DFT (PBEsol) predicts that PdFeTe2Se2 [P2/m] has a volumetric mass density of 7.635 g/cm^3, an average nearest-neighbor distance of 2.450 Å, a cell parameter a of 5.308 Å, a b of 3.511 Å, a c of 6.715 Å and a β angle of the conventional unit cell of 90.06 deg. Measurements on CsI3Pb (Pm-3m) find a = 6.289 Å (cubic perovskite). DFT (PBEsol) gives CsI3Pb [Pm-3m, #221] a volumetric mass density of 4.929 g/cm^3, an average nearest-neighbor distance of 3.378 Å, a cell parameter a of 6.239 Å and an average distance from the Cs site to its 12 nearest neighbors of 4.412 Å. DFT (PBEsol) gives Hf2N4TaZr [R-3m, #166] a volumetric mass density of 12.68 g/cm^3, an average nearest-neighbor distance of 2.224 Å, a cell parameter a of 3.166 Å, a c of 31.01 Å and an average distance from the Hf site to its 6 nearest neighbors of 2.223 Å. Measurements on N4Sn3 (Fd-3m) find a density of 7.42 g/cm³ (γ, spinel) and a = 9.033 Å (powder X-ray diffraction). DFT (PBEsol) gives γ-N4Sn3 a volumetric mass density of 7.407 g/cm^3, an average nearest-neighbor distance of 2.122 Å, a cell parameter a of 9.042 Å and a Sn-site bond distance averaged over the first neighbor shell of 2.161 Å. DFT (PBE) gives F6KMg2Rb [Fm-3m, #225] a volumetric mass density of 3.481 g/cm^3, an average nearest-neighbor distance of 2.215 Å, a cell parameter a of 8.183 Å and an average distance from the Mg site to its 6 nearest neighbors of 2.046 Å. PBE+D3(BJ) predicts that Hf2SSe3 [P3m1] has a volumetric mass density of 7.360 g/cm^3, an average nearest-neighbor distance of 2.623 Å, a cell parameter a of 3.686 Å, a c of 12.00 Å and an average distance from the Hf site to its 6 nearest neighbors of 2.634 Å. Experimentally, unstrained HgTe (F-43m) has a density of 8.079 g/cm³ (single crystal, 290 K). DFT (PBE) predicts that coloradoite (HgTe) (uniaxial [110] strain of +1.6%) has a volumetric mass density of 7.353 g/cm^3, an average nearest-neighbor distance of 2.884 Å, a shortest Te–neighbor distance in the first coordination shell of 2.884 Å, a maximum distance from Te to its first-shell neighbors of 2.892 Å and a ⟨ε_⊥⟩ of -0.523 %. DFT (PBEsol) gives SnZn4SeTe4 [R3m] a volumetric mass density of 6.416 g/cm^3, an average nearest-neighbor distance of 2.675 Å, a cell parameter a of 4.125 Å, a c of 51.09 Å and an average distance from the Zn site to its 6 nearest neighbors of 2.831 Å. DFT (PBE) gives PbSn2Te3 [P-3m1, #164] a volumetric mass density of 6.831 g/cm^3, an average nearest-neighbor distance of 3.212 Å, a cell parameter a of 4.558 Å, a c of 11.18 Å and an average distance from the Pb site to its 6 nearest neighbors of 3.270 Å. DFT (PBEsol) gives ReMoO6 [P4mm] a volumetric mass density of 5.814 g/cm^3, an average nearest-neighbor distance of 1.841 Å, a cell parameter a of 5.330 Å, a c of 3.801 Å and an average distance from the Re site to its 5 nearest neighbors of 1.863 Å. DFT (PBEsol) gives CSi7 [P-4m2, #115] a volumetric mass density of 2.501 g/cm^3, an average nearest-neighbor distance of 2.214 Å, a cell parameter a of 3.646 Å, a c of 10.42 Å and an average distance from the C site to its 4 nearest neighbors of 2.064 Å. r2SCAN meta-GGA predicts that Sb4Sn3 [P63/m, #176] has a volumetric mass density of 5.004 g/cm^3, an average nearest-neighbor distance of 2.870 Å, a cell parameter a of 11.78 Å, a c of 4.656 Å and an average distance from the Sb site to its 3 nearest neighbors of 2.883 Å.